Calculations on Cu3ScS3 [R-3] with r²SCAN yield a bulk modulus of 89 GPa.
With r2SCAN+U+rVV10, we obtain for CoBr2 [P-3m1] a magnetic moment of 0.00 μB/atom.
With r²SCAN, we obtain for LiPF6 [P42/mcm] a formation energy of -2.88 eV/atom. When LiPF6 (R-3) is measured, the formation enthalpy is -2296 kJ/mol (298.15 K).
Calculations on palladium(II) oxychloride [I4_1/amd] with HSE06 yield a computed least direct gap of 2.73 eV.
With r2SCAN+rVV10, we obtain for mercury(II) oxide [Pccn] a magnetic moment of 0.00 μB/atom.
With r²SCAN, we obtain for KNa2Sb [Fm-3m] a shear modulus of 15.2 GPa and a Young's modulus of 36.8 GPa.
With r2SCAN+rVV10, we obtain for indium(III) antimonide [R-3m] a formation energy of -0.13 eV/atom. In experiments on InSb (F-43m), the formation enthalpy is -7.44 kcal/mol (298 K).
Calculations on BaZnOTe [R3m] with HSE06 yield a formation energy of -1.77 eV/atom.
With PBE, we obtain for YAl(BO3)2 [R-3] a formation energy of -2.90 eV/atom.
Calculations on Na5Sc3Zr2Se10 [C2/m] (spin polarisation off) with r2SCAN+rVV10 yield a volume of 22.4 Å³/atom.
Calculations on Ca7Zr3Sb2O18 [P1] with r²SCAN yield a magnetic moment of 0.00 μB/atom.
With HSE06, we obtain for La3TiBi5 [P6_3/mcm] a computed band gap of 0.00 eV.
Calculations on Ba3Bi2O6 [I4/mmm] with r²SCAN yield a magnetic moment of 0.00 μB/atom.
Calculations on ZrMnCuBe3 [R3m] with r²SCAN yield a volume of 11.7 Å³/atom.
Calculations on RbPdSb [Cmcm] with r2SCAN+rVV10 yield a volume of 35.0 Å³/atom.
Calculations on Ni3PdO4 [Pm-3m] with r2SCAN linear response yield a magnon bandwidth by linear response of 580 meV and a magnon speed by linear response of 66.3 km/s.
With r2SCAN+rVV10, we obtain for NaIn5Se8 [F-43m] a magnetic moment of 0.00 μB/atom.
Calculations on Lu4Co4Al3 [Pm] with r²SCAN yield a density of 8.59 g/cm³, a cohesive energy of 4.45 eV/atom and a states at Fermi level of 0.584 per eV per atom.
Calculations on LiCa2RhN2 [Pmmm] with r²SCAN yield a magnetic moment of 0.00 μB/atom.
Calculations on RbCrCl3 [C2/c] with r2SCAN+U+rVV10 yield a volume of 25.9 Å³/atom.
With HSE06, we obtain for zirconium titanate [C2/m] a computed least direct gap of 5.19 eV, a density of 4.25 g/cm³ and an energy above competing phases of 28 meV/atom. Experimentally, ZrTiO4 (alloy, Pbcn) has a band gap of 3.65 eV (diffuse reflectance at room temperature). Experimentally, ZrTiO4 (orthorhombic, Pbcn) has a density of 5.15 g/cm³ (theoretical density from unit cell).
With r2SCAN+rVV10, we obtain for Ca3Mn2Ag2Bi4 [C2] a formation energy of -0.46 eV/atom.
Calculations on milotaite (PdSbSe) with PBE yield a density of 7.70 g/cm³, an energy above competing phases of -61 meV/atom, a cohesive energy of 3.42 eV/atom and a states at Fermi level of 0.45 per eV per atom. Experimentally, PdSbSe (P213) has a density of 8.09 g/cm³ (milotaite, calculated from X-ray cell).
Calculations on cesium hexafluorotantalate(V) [F-43m] with r²SCAN yield a formation energy of -3.48 eV/atom.